Computed values

Task: estimate the r²SCAN result for Ca5Mg4 in C2/m.
Answer: plasma frequency 4.02 eV, rms Fermi velocity 4.92 ×10⁵ m/s, resistivity times mean free path 16.5 ×10⁻¹⁶ Ω m², lowest plasma frequency 3.68 eV, highest plasma frequency 4.46 eV and resistivity times mean free path along best axis 13.4 ×10⁻¹⁶ Ω m²

Q: What does r²SCAN give for In in I41/acd?
A: The plasma frequency is 7.55 eV, the rms Fermi velocity is 11.7 ×10⁵ m/s, the resistivity times mean free path is 10.7 ×10⁻¹⁶ Ω m², the lowest plasma frequency is 7.51 eV, the highest plasma frequency is 7.64 eV and the resistivity times mean free path along best axis is 10.5 ×10⁻¹⁶ Ω m².
When In (I4/mmm) is measured, the plasma energy is 10.9 eV (unrestricted Drude plus two-Lorentz fit).

Task: estimate the r²SCAN result for WNi12Ga3 in P4/mmm.
Answer: plasma frequency 2.01 eV, rms Fermi velocity 2.27 ×10⁵ m/s, resistivity times mean free path 34.7 ×10⁻¹⁶ Ω m², lowest plasma frequency 1.50 eV, highest plasma frequency 2.23 eV and resistivity times mean free path along best axis 28.1 ×10⁻¹⁶ Ω m²

Q: What does r²SCAN give for U2Co2Al in P4/mbm?
A: The plasma frequency is 2.57 eV, the rms Fermi velocity is 2.38 ×10⁵ m/s, the resistivity times mean free path is 20.8 ×10⁻¹⁶ Ω m², the lowest plasma frequency is 2.33 eV, the highest plasma frequency is 2.99 eV and the resistivity times mean free path along best axis is 15.6 ×10⁻¹⁶ Ω m².